Within B3LYP, CsGeI3 (R3m) (remark: it relaxed far from the starting structure) is found to have an a-axis length of 8.666 Å and a unit cell dimension c of 11.752 Å. As measured, it has a = 8.358, c = 10.61 Å (293 K, diffraction).
B1 silver monobromide was studied in HSEsol, where its static εr equals 13. Measurements on it find a static permittivity of 13.1 (at 2 MHz).
RbTi2(PO4)3 (R-3c) was studied in PBE0, where its G_iso equals 64.7 GPa, its Young's modulus (isotropic average) equals 167 GPa, its isotropic Poisson's ratio equals 0.291, its C11 equals 187 GPa, its C12 equals 77.3 GPa and its C13 equals 112 GPa.
Within SCAN, orthorhombic elemental iodine is found to have an a-axis length of 7.670 Å, a lattice constant b of 4.572 Å and a unit cell dimension c of 9.811 Å. In experiments on it, a = 7.258, b = 4.783, c = 9.824 Å (293 K, selected crystallographic value, on the paper's own axes).
the lutetium iron oxide LuFe2O4 (R-3m, No. 166) was studied in LDA, where its Fe spin magnetic moment ms equals 3.15 μ_B.
rock-salt LiBr (Fm-3m) was studied in PET-OMAD, harmonic, on a structure that the potential relaxed and DFT didn't, where its long-wavelength transverse optical (TO) phonon frequency equals 177 cm-1. As measured, it has a zone-centre TO phonon of 170.9 cm⁻¹ (300 K).
Within r2SCAN+rVV10, at 300 K with vibrations, LaAgSb2 (P4/nmm) is found to have a volume per atom of 27 Å³/atom.
Within PET-MAD (a learned potential that was trained on r2SCAN), at its own relaxed structure and not DFT's, beta-LiAl (Fd-3m) is found to have a volume per atom of 16 Å³/atom.
Within rev-vdW-DF2, lithium caesium sulphate (Pnma, No. 62) is found to have an a-axis length of 8.602 Å, a lattice constant b of 5.465 Å and a unit cell dimension c of 9.604 Å. In experiments on it, a = 8.82, b = 5.456, c = 9.456 Å (diffraction, on the paper's own axes).
Within optB86b-vdW, C14 TaMn2 (remark: in its own antiferromagnetic order) is found to have a magnetization M of 0.0 μ_B/atom.
Nb2CAs MAX phase (P63/mmc) was studied in rVV10, where its C33 equals 322 GPa, its C44 equals 152 GPa and its C66 equals 102 GPa.
Within LAK, Mn3Al2Si3O12 (Ia-3d, No. 230) (remark: in its own antiferromagnetic order) is found to have a magnetization M of 0.0 μ_B/atom.
YCrO4 (I41/amd) was studied in GGA-PBEsol, where its Cr spin magnetic moment ms equals 0.72 μ_B.
Within r2SCAN0, Co2SiO4 (Pnma) is found to have an a-axis length of 10.213 Å, a lattice constant b of 5.983 Å and a unit cell dimension c of 4.765 Å. In the lab, it shows a = 10.302, b = 6.003, c = 4.782 Å (diffraction, on the paper's own axes).
Ba2InSbSe5 (Cmc2_1, No. 36) (geometry optimized at the r²SCAN+rVV10 level) was studied in r2SCAN+rVV10 with independent particles and HSE06's gap, where absorption reaches 1 per μm (remark: by direct transitions alone, 0.73 eV above the indirect gap), where its calculated optical bandgap (Eg^opt) equals 2.21 eV. As measured, it has a band gap of 1.92 eV (powder).
FeB-type hafnium monosilicide was studied in revPBE, where its a-axis length equals 6.934 Å, its lattice constant b equals 3.810 Å and its unit cell dimension c equals 5.271 Å. Experimentally, it has a = 6.889, b = 3.772, c = 5.223 Å (diffraction, on the paper's own axes).
beta-silver orthomolybdate was studied in PBE0, where its static εr equals 12. When it is measured, the static permittivity is 8.08 (ceramic, microwave, sintered at 450 C).
tetragonal cerium dicarbide (I4/mmm, No. 139) was studied in HSEsol, where its formation energy per atom equals -0.2 eV atom⁻¹. In experiments on CeC2 (I4/mmm), the formation enthalpy is -97.1 kJ/mol (tetragonal, 298 K).
Within GGA-PBE, barium yttrium tantalate (Fm-3m, No. 225) is found to have a formation energy per atom of -3.2 eV atom⁻¹.
Within RPBE, barium zinc fluoride (Cmc2_1, No. 36) is found to have a bulk modulus B0 of 49 GPa.
Within RPBE, RbFeMo2O8 (P-3m1) (remark: the highest polar mode's) is found to have a long-wavelength transverse optical (TO) phonon frequency of 911 cm-1.
boron antimonide (F-43m, No. 216) was studied in optB86b-vdW, where its calculated minimum vertical gap between the valence and conduction bands equals 2.51 eV.
Within rev-vdW-DF2, trippkeite (copper(II) metaarsenite) is found to have a magnetization M of 0.1 μ_B/atom. Experiment gives CuAs2O4 (P42/mbc) a net moment of 0.15 μB/atom (at 1.85 K, by SQUID magnetometry, on randomly oriented crystals).
antimony sulfide bromide (Pnma, No. 62) was studied in LDA, where its calculated minimum vertical gap between the valence and conduction bands equals 1.69 eV. Measurements on it find a band gap of 2.22 eV.